compound & space group & case & experiment & theory & calculated VBM–CBM gap [eV] \\
\hline
orthorhombic WSe2 & Pnma & keeping the WTe2 lattice & unstrained WSe2 (2H, P63/mmc): band gap 1.2 eV & r²SCANh & 0.0 \\